Simulation summary

Task: estimate the r2SCAN meta-GGA result for the (110) surface of PtZn3 in I4/mmm.
Answer: surface energy 1.36 J/m²

Task: estimate the r2SCAN meta-GGA result for ZrCo$_2$Ge (110) in No. 225.
Answer: surface energy 1.99 J/m²

Task: estimate the r2SCANh result for Al$_7$Zn$_7$AgGeP$_8$S$_8$ in No. 160.
Answer: volume 20.2 Å³ per atom

Task: estimate the r2SCAN+rVV10 result for the neutral V$_{N}$ defect in ZrSc$_5$N$_4$ in No. 10.
Answer: change of the net moment by a vacancy 0.76 μB

Q: What does r2SCAN+rVV10 give for Ta$_3$Zn$_4$Sr$_8$SbO$_{20}$F$_4$ (011) in No. 1?
A: The surface energy is 1.22 J/m².

Task: estimate the r2SCAN meta-GGA result for BeFe$_4$WTiSi (211) in No. 109 (no spin) (remark: may be polar).
Answer: surface energy 3.61 J/m²

Q: What does r2SCAN+rVV10 give for PbMgIn4Te4I4 in P3m1?
A: The volume is 36.8 Å³ per atom.

Q: What does r2SCAN meta-GGA give for SrBeF4 in I41/a?
A: The formation energy is -3.92 eV per atom.

Q: What does r2SCAN meta-GGA give for Zr$_3$Ge$_2$AsSeS$_2$ in No. 129?
A: The magnetic moment is 0.00 μB per atom.

Task: estimate the HSE06 hybrid DFT result for Al$_2$GeO$_5$ in No. 2.
Answer: computed least direct gap 6.03 eV and computed band gap with spin-orbit coupling 6.03 eV

Task: estimate the r2SCAN+U result for Ti$_2$O$_3$ in No. 63.
Answer: density 4.36 g/cm³
In the lab, Ti2O3 (corundum, R-3c) shows a density of 4486 kg/m³ (calculated density).

Task: estimate the HSE06 hybrid DFT result for Sn$_8$Ti$_7$SbF$_{48}$ in No. 123.
Answer: computed band gap 2.38 eV

Q: What does PBE0 give for Ba$_3$Te$_2$O$_7$ in No. 15?
A: The computed band gap is 4.28 eV.

Task: estimate the r2SCAN meta-GGA result for AlHf$_7$Ge$_{15}$O$_{48}$As in No. 1.
Answer: density 5.39 g/cm³, energy above competing phases 77 meV/atom and cohesive energy 5.75 eV/atom

Q: What does r2SCAN meta-GGA give for Sn$_{27}$Pd$_{27}$Zr$_{26}$ in No. 216?
A: The volume is 21.7 Å³ per atom.

Task: estimate the r2SCAN meta-GGA result for W$_4$TaGeB$_2$ (213) in No. 140.
Answer: surface energy 2.70 J/m²

Q: What does r2SCAN+rVV10 give for TlPSeS$_2$ (110) in No. 71?
A: The surface energy is 0.19 J/m².

Q: What does r2SCAN meta-GGA give for GaPtPd in No. 62?
A: The density is 13.89 g/cm³, the energy above competing phases is -19 meV/atom, the cohesive energy is 4.85 eV/atom and the states at Fermi level is 0.41 per eV per atom.

Q: What does HSE06+D3 give for AlSc$_2$MgO$_5$F in No. 160?
A: The computed least direct gap is 6.16 eV, the density is 3.77 g/cm³ and the energy above competing phases is 118 meV/atom.

Q: What does r2SCAN+rVV10 with independent particles and HSE06's gap, at 589 nm give for RbSbS$_3$ in No. 4 (gap: HSE06, wavelength: 589, thickness: 500)?
A: The refractive index at 589 nm, if that lies below the direct gap is 2.56 and the birefringence at 589 nm, if that lies below the direct gap is 0.319.

Q: What does r2SCAN meta-GGA give for CeZr2N4 in Cmcm?
A: The magnetic moment is 0.00 μB per atom.

Q: What does DFT (PBEsol) give for Pt$_2$GeSi (210) in No. 11?
A: The work function is 5.06 eV.

Task: estimate the r2SCAN meta-GGA result for KNaLa2V2O8 in P21/m.
Answer: volume 14.9 Å³ per atom

Q: What does r2SCAN+rVV10 give for V14Mo14O76Te in P1?
A: The computed band gap is 0.47 eV.

Q: What does r2SCAN+rVV10 give for CdRb$_2$Cl$_4$ in No. 139?
A: The formation energy is -1.94 eV per atom.

Q: What does r2SCAN+rVV10 give for Al$_3$Ba$_2$Li$_3$K$_2$As$_6$ in No. 115?
A: The formation energy is -0.94 eV per atom.

Q: What does the study of a defect (r2SCAN, against HSE06's band edges) give for the F$_{i}$ defect in TiGe$_2$O$_6$ in No. 60?
A: The defect's formation energy in mid-gap, under the growth that favours it is 4.28 eV and the mid-gap cost of interstitial F from its element is 1.59 eV.

Q: What does r2SCAN meta-GGA give for Rh$_2$AcGe in No. 63?
A: The volume is 21.2 Å³ per atom.

Task: estimate the r2SCAN meta-GGA result for Al$_4$PtPd in No. 123.
Answer: bulk modulus 130 GPa

Task: estimate the DD-r2SCANH with spin-orbit coupling result for AlBe$_2$AgO$_4$ in No. 166.
Answer: excess of the least direct gap over the band gap by DD-r2SCANH 0.61 eV

Task: estimate the r2SCAN meta-GGA result for Al$_2$CaS$_4$ in No. 97.
Answer: magnetic moment 0.00 μB per atom

Task: estimate the rev-vdW-DF2 result for BiSeI in No. 150.
Answer: volume 36.5 Å³ per atom
As measured, BiSeI (Pnma) has a volume of 32.34 Å³/atom (293 K, diffraction).